Computed values

When unstrained LaOCl (P4/nmm) is measured, the volume is 19.46 Å³/atom (diffraction). AM05 gives tetragonal LaOCl [P4/nmm] (-1.5% biaxial strain in the (001) plane) a volume of 19 Å³ per atom.
Measurements on MgIn (P4/mmm) find a volume of 23.03 Å³/atom (diffraction). LAK gives MgIn [Pm-3m] a volume of 24 Å³ per atom.